First-principles data

Formula & Symmetry & System & Functional & Result & measured \\
\hline
orthorhombic ScTiFe$_4$Si$_4$ & Pmc2$_1$ & - & r2SCAN & cell volume per atom 12.7 Å³/atom & - \\
B2 Ir1 La1 Os1 & No. 43 & - & r2SCAN & calculated band-gap energy 0.00 eV & - \\
cubic NaB$_6$ & Pm$\bar{3}$m & - & PBE & cell volume per atom 10.3 Å³/atom & - \\
monoclinic ordered Na$_{0.5}$Li$_{0.5}$N$_3$ & C2/m & compare: mixture & RPBE & RPBE equilibrium volume 14.47 Å³/atom; energy of formation E$_f$ at the RPBE level 0.027 eV/atom & - \\
tetragonal LaCoSi & I4$_1$md & - & r2SCAN & B$_0$ 63 GPa & - \\
Ag2TeO6 & C2/m & - & r2SCAN & density 6.68 g cm⁻³; decomposition energy (negative if stable) 216 meV per atom; atomisation energy per atom 3.10 eV/atom; N(E$_F$) 0.24 per eV per atom & - \\
HgCr2O4 & Fd-3m & - & PBEsol & maximum atomic magnetic moment μ$_{max}$ 2.35 μB; saturation magnetization 0.00 T; min(E$_{non}$-FM) − E$_{FM}$ -11 meV per magnetic atom & ordered moment 1.74 μB (for Cr, assuming a single magnetic phase, at a low temperature, by neutron diffraction, on a polycrystal) \\
Cs3Pd6Se8 & Amm2 & - & r2SCAN & magnetization M 0.00 Bohr magnetons per atom & - \\